With r²SCAN+rVV10, we obtain for NiN₆H₁₂O₄ (C2/m) a calculated band gap of 1.66 eV.
Calculations on a two-dimensional crystal of SnSSe (both in-plane lattice constants changed by +2%) with PET-OMAD-S (machine-learned potential) yield a lowest optical phonon at the zone centre (negative if imaginary) of 132.3 cm⁻¹.
With r2SCAN, we obtain for Be₃ZnS₂Te₂ (R3m) an energy of formation of -0.71 eV per atom.
With PET-MAD-S 1.6 (machine-learned potential), we obtain for Zn2SSe (F-43m) an energy relative to the R3m order of -0.132 meV/atom.
With MACE-MPA-0 (machine-learned potential), we obtain for Zr5Te2Se2 (C2/m) a volume of 23.9 Å³ per atom.
With r2SCAN, we obtain for MoN (P6₃/mmc) ((0001) plane strained biaxially by -1.6%) a lattice constant a of 2.800 Å, a lattice constant c of 11.49 Å, a density of 9.356 g/cm³, a mean distance to the nearest neighbour of 2.144 Å, a shortest distance from Mo to its first shell of neighbours of 2.124 Å and a longest distance from Mo to its first shell of neighbours of 2.203 Å. Experimentally, unstrained MoN (hexagonal) has a density of 9.2 g/cm³ (298 K).
Calculations on KLaRu₂O₆ (Amm2) with PBEsol (remark: without LO-TO splitting) yield a top optical phonon of 786 cm⁻¹.
With PBE, we obtain for HfVN₂ (P6̄m2) (constrained to the HfNbN₂ lattice) a density of states within about 0.2 eV of the Fermi level of 0.491 states/eV per atom and a mean Fermi velocity of 2.886 10⁵ m/s.
Calculations on PbHfO₃ (I4/m) with PBEsol+U yield a hole mass (harmonic mean over directions) of 1.238 m_e.
With HSE06@PBE, we obtain for K₂NaAlF₆ (Fm3̄m) ((110) plane strained biaxially by +3%) a calculated band gap of 9.09 eV.
Calculations on LaLuNb₂O₈ (C2) with SevenNet-l3i5 (machine-learned potential) yield a shear modulus (Hill average) of 42.86 GPa, a Young's modulus (Hill average) of 115.0 GPa, a Poisson's ratio (Hill average) of 0.342, a longitudinal speed of sound in a polycrystal of 5.214 km/s, a transverse speed of sound in a polycrystal of 2.554 km/s and an elastic Debye temperature of 361.2 K.
With MS2, we obtain for AgCu2Pt (F-43m) (at 6 GPa) a volume of 13.4 Å³ per atom.
With rigid-ion Morse (force field), we obtain for SnGeSi2O8 (Cmmm) (-1.6% biaxial strain in the (001) plane) an energy relative to the unstrained cell of 7.911 meV/atom and a mean in-plane stress, positive in tension of -8.596 GPa.
With PBE, we obtain for Ge3N4 (I-43d) (-1.5% biaxial strain in the (110) plane) (remark: doubtful) a hole mass (harmonic mean over directions) of 1.512 m_e and an energy relative to the unstrained cell of 6.679 meV/atom.
Calculations on In₂TeSe (R3m) with PET-OMAD-S+D3(BJ) (machine-learned potential) yield an elastic constant C44 of 12.36 GPa.
Calculations on Ta2TiC2Si (I4mm) with PBEsol yield a volume of 13.4 Å³ per atom.
Calculations on 1T-PdSe₂ (P3̄m1) with optB88-vdW yield a volume of 20.9 Å³ per atom. Experimentally, PdSe2 (Pbca) has a volume of 21.20 Å³/atom (diffraction).
With LDA, we obtain for HgMg₂SeTe₂ (P3m1) ((0001) plane strained biaxially by +1.2%) a calculated band gap of 0.26 eV.
Calculations on CuAgInSn (P3m1) (+2% biaxial strain in the (10-10) plane) with LDA yield a calculated band gap of 0.00 eV.
Calculations on TiO (P-62m) with MACE-MPA-0 (machine-learned potential) yield an energy relative to the C2/m structure of 60.33 meV/atom.
With PBEsol, we obtain for TiSiO₄ (F4̄3m) a mean electron mass of 3.72 electron masses.
With r2SCAN, we obtain for SnZnO₂ (R3̄m) (at 12 gigapascals) a density of states within about 0.2 eV of the Fermi level of 0.119 states/eV per atom.
Calculations on Mg2ScTa (Pmm2) (-2% biaxial strain in the (001) plane) with PBEsol yield a longest distance from Ta to its first shell of neighbours of 3.118 Å and a strain normal to the (001) plane of 2.475 %.
With PET-OMat-S (machine-learned potential), we obtain for LaYRh₆Sn₄ (P6/mmm) an energy of formation of -0.60 eV per atom.